Calculated properties

With PET-OMat-S (machine-learned potential), we obtain for Ge1 In1 Sc1 Se4 (I-4m2) a lowest optical phonon frequency at Γ (imaginary shown as negative) of -67.44 1/cm. With DFT (PBEsol), we obtain for Si6CGe5 (P3m1) (-3% biaxial strain in the (0001) plane) a lattice strain Δd/d<sub>0</sub> of the (0001) planes of 1.366 %. With EAM (force field), we obtain for Fe2Co2Pd3 (I4mm) an atomic volume of 12.9 Å³/atom. With DFT (PBE), we obtain for C1 Cr4 Tm1 (P6/mmm) a formation energy of 0.12 eV atom⁻¹. With r2SCAN meta-GGA, we obtain for ordered Mg<sub>0.75</sub>Zn<sub>0.25</sub>O (Pm-3m) (+1.2% shear strain between [001] and [110]) a calculated E<sub>g</sub>^dir of 4.268 eV. Calculations on ordered Sn<sub>0.5</sub>Ge<sub>0.5</sub> (Pm) (+3.38% shear strain between [010] and [001]) with DFT (PBEsol) yield a density of states within about 0.4 eV of the Fermi energy of 0.090 states/eV per atom, an energy relative to the unstrained structure of 2.860 meV/atom and a shearing stress (τ) of 0.944 GPa. Calculations on C3 Si3 Sn2 V2 (P3m1) with DFT-LDA yield a density of states within about 0.2 eV of the Fermi energy of 0.792 states/eV per atom, a near-E<sub>F</sub> spin polarization of 16.61 % and a maximum local spin moment of 1.437 μB. With r2SCAN+rVV10, we obtain for F6 Zn1 Zr1 (Fm-3m) a K<sub>0</sub> of 93 GPa. With r2SCAN meta-GGA, we obtain for Ge1 O8 Si2 Zr1 (C2/m) a shortest O nearest-neighbour distance of 1.759 angstrom and a maximum distance from O to its first-shell neighbors of 2.041 angstrom. With MACE-MPA-0 (machine-learned potential), we obtain for Cl6 Hg1 K2 Sn1 (P4/mmm) an atomic volume of 32.2 Å³/atom. Experimentally, Br1 Na1 (Fm-3m) has a formation enthalpy of -359.9 kJ/mol (298 K, thermochemical tables). With r2SCAN meta-GGA, we obtain for Br1 Na1 (P6<sub>3</sub>/mmc) (started as wurtzite) a formation energy of -1.85 eV atom⁻¹. With DFT (PBEsol), we obtain for Pb2ZrTiO6 (P4mm) (+1% uniaxial strain along [100]) a calculated band gap of 1.77 eV. With HSE06@PBE, we obtain for F1 I1 Na2 (R-3m) a calculated band gap of 2.68 eV. With r2SCAN meta-GGA, we obtain for ordered FeGe<sub>0.5</sub>Si<sub>0.5</sub> (P-6m2) (remark: doubtful: it includes the strain energy of another functional's geometry) a formation energy of -0.05 eV atom⁻¹. As measured, CdSnO3 (R-3) has a band gap of 3.07 eV (ilmenite). Calculations on ilmenite-type CdSnO<sub>3</sub> with HSE06 hybrid DFT yield a calculated E<sub>g</sub>^dir of 2.869 eV. With SevenNet-0 (machine-learned potential), we obtain for Au2 Ba1 Mn1 (P4/mmm) (+1% biaxial strain in the (110) plane) an atomic volume of 24.7 Å³/atom. Calculations on As1 N4 Sc1 Y2 (Pmm2) (at 2 GPa) with DFT (PBE) (remark: doubtful: the gap is so narrow that the bands may be crossed or inverted) yield a calculated E<sub>g</sub>^dir of 0.354 eV. As measured, WSe2 (P63/mmc) has a band gap of 1.2 eV (layer-type). Calculations on 2H-WSe<sub>2</sub> with B3PW91 yield a calculated band gap of 1.78 eV. Calculations on Al2 Bi1 P1 (R3m) with MACE-MPA-0 (machine-learned potential) yield an atomic volume of 26.0 Å³/atom. With r2SCAN meta-GGA, we obtain for ordered In<sub>0.6</sub>Ga<sub>0.2</sub>Al<sub>0.2</sub>As (R3m) a calculated band gap of 0.32 eV. With PW91, we obtain for Ag1 Cu5 Ni1 Pt1 (Pmm2) (+1.5% uniaxial strain along [001]) a density of states within about 0.2 eV of the Fermi energy of 0.454 states/eV per atom. Calculations on In1 Te4 V1 (P-6m2) (spins ferromagnetic) with PBE+D3(BJ) yield a magnetic moment per atom of 0.23 μ_B/atom. Calculations on Zn2SnSiO6 (R3) (+1.2% biaxial strain in the (0001) plane) with r2SCAN meta-GGA yield a unit-cell edge length a of 5.122 angstrom, a c lattice constant of 13.60 angstrom, a density of 6.024 g/cm3, a nearest-neighbor distance averaged over all atoms of 1.879 angstrom, a shortest Sn nearest-neighbour distance of 2.041 angstrom and a maximum distance from Sn to its first-shell neighbors of 2.098 angstrom. With PET-OMat-S (machine-learned potential), we obtain for HfNb4C2N3 (R3m) (-0.8% biaxial strain in the (0001) plane) an energy relative to the unstrained structure of 1.686 meV/atom and a ⟨σ<sub>∥</sub>⟩ (tension positive) of -2.870 GPa.